Zr3RhIrIn3 (P-6) / PBEsol + SOC / a-axis resistivity at 300 K: 69 μΩ-cm / resistivity ρc at T = 300 K: 20 μΩ-cm
Ca2Ir2Cu (Immm) / r²SCAN / a-axis resistivity at 300 K: 34 μΩ-cm / resistivity ρb at T = 300 K: 4.0 μΩ-cm / resistivity ρc at T = 300 K: 55 μΩ-cm
Tm2Au2Sn (P42/mnm) / r²SCAN / a-axis resistivity at 300 K: 47 μΩ-cm / resistivity ρc at T = 300 K: 30 μΩ-cm
BaTaS3 (P63/mmc) / PBEsol + SOC / a-axis resistivity at 300 K: 200 μΩ-cm / resistivity ρc at T = 300 K: 58 μΩ-cm
TaMoC (P4/nmm) / r²SCAN / a-axis resistivity at 300 K: 31 μΩ-cm / resistivity ρc at T = 300 K: 40 μΩ-cm
Y8C3O (R-3m) / r²SCAN / a-axis resistivity at 300 K: 35 μΩ-cm / resistivity ρc at T = 300 K: 130 μΩ-cm
Ir2ZnAl (P4/mmm) / r²SCAN / a-axis resistivity at 300 K: 2.7 μΩ-cm / resistivity ρc at T = 300 K: 3.2 μΩ-cm
rutile iridium oxide / PBEsol + SOC / a-axis resistivity at 300 K: 11 μΩ-cm / resistivity ρc at T = 300 K: 17 μΩ-cm; vs experimental value: resistivity 28 μΩ cm (rutile, single crystal, in the basal plane, 300 K, resistivity), resistivity 49 μΩ cm (rutile, single crystal, along c, 300 K, resistivity)
HfZrC2 (R-3m) / PBEsol + SOC / a-axis resistivity at 300 K: 15 μΩ-cm / resistivity ρc at T = 300 K: 15 μΩ-cm
CoAl6Ge2 (P-62m) / r²SCAN / a-axis resistivity at 300 K: 24 μΩ-cm / resistivity ρc at T = 300 K: 7.9 μΩ-cm
Ca3Al2Ge2 (Immm) / r²SCAN / a-axis resistivity at 300 K: 32 μΩ-cm / resistivity ρb at T = 300 K: 37 μΩ-cm / resistivity ρc at T = 300 K: 370 μΩ-cm
Sc10Ge3Si3 (P-62m) / r²SCAN / a-axis resistivity at 300 K: 84 μΩ-cm / resistivity ρc at T = 300 K: 120 μΩ-cm
Ti3TaAl2C2 (P3m1) / r²SCAN / a-axis resistivity at 300 K: 16 μΩ-cm / resistivity ρc at T = 300 K: 46 μΩ-cm
ScNi2Si2 (I4/mmm) / r²SCAN / a-axis resistivity at 300 K: 21 μΩ-cm / resistivity ρc at T = 300 K: 11 μΩ-cm
AgSe2 (Pnnm) / r²SCAN / a-axis resistivity at 300 K: 29 μΩ-cm / resistivity ρb at T = 300 K: 40 μΩ-cm / resistivity ρc at T = 300 K: 38 μΩ-cm
LaPdGa6 (P4/mmm) / r²SCAN / a-axis resistivity at 300 K: 20 μΩ-cm / resistivity ρc at T = 300 K: 45 μΩ-cm